formula & symmetry & case & experimental value & theory & remark & result \\
\hline
AlBa₂GeP & P2₁/m & on the lattice of Ba2AlSnP & - & PBE0 & - & calculated smallest direct gap 1.552 eV \\
low-temperature orthorhombic La$_{2}$NiO$_{4}$ & - & - & ordered moment = 1.7 μB (for Ni, roughly, by neutron diffraction) & N12 & - & density of states within about 0.4 eV of the Fermi level 0.253 states/eV per atom; spin polarisation near the Fermi level -43.22 %; largest spin moment on one atom 0.403 μB \\
β-tin monosulfide & Cmcm & (010) biaxial strain, ε$_{∥}$ = +2%, ε$_{⊥}$ = 0 & unstrained SnS (orthorhombic, Pnma): band gap = 1.08 eV & HSE06 & - & calculated band gap 1.16 eV \\
KRbLa$_{2}$O$_{4}$ & P-6m2 & - & - & MACE-MPA-0 (machine-learned potential) & - & shear modulus (Hill average) 33.08 GPa; Young's modulus (Hill average) 84.41 GPa; elastic constant C11 147.2 GPa; elastic constant C12 52.10 GPa; elastic constant C13 21.04 GPa; elastic constant C33 100.9 GPa \\
BaCuTiH$_{6}$ & F-43m & +0.5% uniaxial deformation along [111] & - & PET-OMat-S (machine-learned potential) & - & energy relative to the unstrained cell 0.086 meV/atom; uniaxial stress, positive in tension 0.426 GPa \\
Ca4Bi2O & I4/mmm & - & - & GLLB-SC & - & mean electron mass 0.26 electron masses \\
Mg$_{2}$Sc$_{3}$AlO$_{8}$ & R-3m & - & - & SevenNet-l3i5 (machine-learned potential) & - & bulk modulus 144 GPa \\
Mg$_{2}$ZrPbO$_{6}$ & R3 & +3% isotropic strain within the (0001) plane & - & r2SCAN & - & energy relative to the unstrained cell 19.94 meV/atom; mean in-plane stress, positive in tension 9.032 GPa \\
HfPdCu & I4mm & - & - & r²SCAN+rVV10 & - & volume 15.7 Å³ per atom \\
SmMn$_{2}$Sn$_{2}$ & I4/mmm & fixed SmMn$_{2}$Ge$_{2}$ cell & - & HISS & - & calculated band gap 0.00 eV \\
GaGeTe$_{3}$ & P-31m & - & - & r²SCAN+rVV10 & - & energy of formation -0.15 eV per atom \\
PtPdTe$_{3}$Se & P3m1 & - & - & LDA & - & volume 22.7 Å³ per atom \\
decane & P-1 & at 1.5 gigapascals & - & non-SCC DFTB+LJ (tight binding) & doubtful & hole mass (harmonic mean over directions) 7.976 m_e \\
SrIrIn & Pnma & - & - & r2SCAN & - & density of states within about 0.4 eV of the Fermi level 0.446 states/eV per atom \\
Sn$_{3}$GeO$_{8}$ & Pmmm & -0.5% isotropic strain within the (010) plane & - & PET-OMat-S+D3(BJ) (machine-learned potential) & - & energy relative to the unstrained cell 0.883 meV/atom; mean in-plane stress, positive in tension -2.443 GPa \\
GaBN$_{2}$ & P-4m2 & +2% uniaxial deformation along [110] & - & SCAN+rVV10 & doubtful: the result may have an error that comes from the set-up or the analysis & mean electron mass 0.46 electron masses \\